tetragonal CaCdF₄ in P4/mmm was studied in DFT-PBE, where its average ε∞ equals 2.532, its direction-averaged n(0) equals 1.591 and its birefringence n∥ − n⊥ relative to the optic axis equals -0.006.
tetragonal GeTiO₃ in P4mm was studied in DFT-PBE, where its average ε∞ equals 5.802 and its direction-averaged n(0) equals 2.409.
trigonal YScInN₃ in P3m1 was studied in DFT-PBEsol, where its average ε∞ equals 9.520.
Sn2SiGeO8 in Immm was studied in DFT-PBEsol, where its average ε∞ equals 4.341.
Within PBE+D3(BJ), rhombohedral LaYI₆ in R3 is found to have an average ε∞ of 4.416, a direction-averaged n(0) of 2.101 and a birefringence n∥ − n⊥ relative to the optic axis of -0.108.
HfZr3O8 in Amm2 was studied in DFT-r2SCAN, where its average ε∞ equals 4.988 and its direction-averaged n(0) equals 2.233.
orthorhombic titanium orthosilicate in Pmc2₁ was studied in DFT-PBEsol, where its average ε∞ equals 2.737 and its direction-averaged n(0) equals 1.654.
Within DFT-PBE, CsKCl2 in P4/mmm is found to have an average ε∞ of 2.646, a direction-averaged n(0) of 1.627 and a birefringence n∥ − n⊥ relative to the optic axis of 0.006.
Within PBE+D3(BJ), tetragonal stannic sulfide in P4₂/nmc (remark: doubtful) is found to have an average ε∞ of 6.941 and a direction-averaged n(0) of 2.635. Experiment gives SnS2 (CdI2 type, P-3m1) a refractive index of 2.72 (single crystal, at 2100 nm, in the basal plane, 300 K, reflectivity). Experiment gives SnS2 (P-3m1) an electronic permittivity of 7.6 (in the basal plane, infrared reflectivity).
trigonal antimony(III) iodide was studied in PBE+D3(BJ), where its average ε∞ equals 7.581 and its direction-averaged n(0) equals 2.753. In the lab, it shows an electronic permittivity of 5.3 (in the basal plane) and a refractive index of 2.78 (at 589 nm, 298 K).
Within DFT-PBEsol, tetragonal RhTaO₄ in I4₁md (remark: doubtful) is found to have an average ε∞ of 9.363 and a direction-averaged n(0) of 3.060.
Within DFT-PBEsol, rhombohedral NaLiNb₂O₆ in R3 is found to have an average ε∞ of 4.242, a direction-averaged n(0) of 2.060 and a birefringence n∥ − n⊥ relative to the optic axis of -0.423.
Within DFT-PBE, SnSi2C3 in Imm2 (remark: doubtful) is found to have an average ε∞ of 8.086 and a direction-averaged n(0) of 2.844.
orthorhombic Al₄AsP₂Sb in Pmm2 was studied in DFT-PBE (remark: doubtful), where its average ε∞ equals 9.645.
Within DFT-PBE, Ti4NiPt3Si4 in P-43m (remark: doubtful) is found to have an average ε∞ of 19.40 and a direction-averaged n(0) of 4.405.
Within DFT-PBEsol, cubic ordered ZnSe₀.₂₅S₀.₇₅ in P-43m is found to have an average ε∞ of 6.379, a direction-averaged n(0) of 2.526 and a birefringence n∥ − n⊥ relative to the optic axis of 0.000.